{"compound": "Cd2Cs2SSe2", "space_group": "C2/m, #12", "system": "-2% (100) biaxial strain", "method": "SevenNet-0+D3(BJ) (machine-learned potential)", "remark": "without LO-TO splitting", "top optical phonon [cm-1]": 288}
{"compound": "HgSnYb", "space_group": "P6_3mc, #186", "system": "-2% (0001) biaxial strain", "method": "GGA-PBEsol", "remark": "without LO-TO splitting", "top optical phonon [cm-1]": 154}
{"compound": "MgSc2O4", "space_group": "Imma", "method": "HSE06 hybrid DFT", "remark": "doubtful", "hole mass (harmonic mean over directions) [m_e]": 2.724}
{"compound": "AlFe4Si2V", "space_group": "R-3m, #166", "method": "HISS", "lowest optical phonon at the zone centre (negative if imaginary) [cm⁻¹]": 240.6}
{"compound": "TiO2-II", "space_group": "Pbcn", "system": "-1% biaxial strain in the (001) plane", "method": "PBEsol+DMFT", "calculated band gap [eV]": 4.03, "experimental value": "TiO2 (Pbcn): optical gap 3.18 eV (nanostructure, roughly, taken as an indirect gap, at an unstated temperature, by EELS and diffuse reflectance, on a nanocrystalline powder)"}
{"compound": "IrRuSc2", "space_group": "P4/mmm, #123", "method": "HSEsol", "calculated band gap [eV]": 0.00}
{"compound": "Ti5MoCo4", "space_group": "P4/mmm", "system": "+0.75% biaxial strain in the (110) plane", "method": "r2SCAN meta-GGA", "strain normal to the (110) plane [%]": -0.790}
{"compound": "ZrAgNi4", "space_group": "F-43m", "method": "DFT-LDA", "energy of formation [eV/atom]": -0.40}
{"compound": "rutile SnO2", "space_group": "P42/mnm", "system": "+1.6% uniaxial strain along [110]", "method": "HSE06 hybrid DFT", "remark": "without LO-TO splitting", "top optical phonon [cm-1]": 762, "experimental value": "unstrained SnO2 (rutile, P42/mnm): highest zone-centre phonon 776 cm⁻¹ (single crystal, B2g, Raman)"}
{"compound": "Na2HgBr2I2", "space_group": "P1", "method": "GGA-PBEsol", "mean electron mass [m_e]": 0.44}
{"compound": "half-Heusler PtSbY", "system": "-1.5% uniaxial strain parallel to [111]", "method": "r2SCAN meta-GGA", "calculated smallest direct gap [eV]": 0.400, "experimental value": "unstrained PtSbY (F-43m): band gap 0.16 eV (high-temperature resistivity)"}
{"compound": "ordered GaP0.8Sb0.2", "space_group": "R3m, #160", "system": "at 3 GPa", "method": "vdW-DF-C09", "remark": "doubtful: the gap is so narrow that the bands may be crossed or inverted", "calculated smallest direct gap [eV]": 0.029}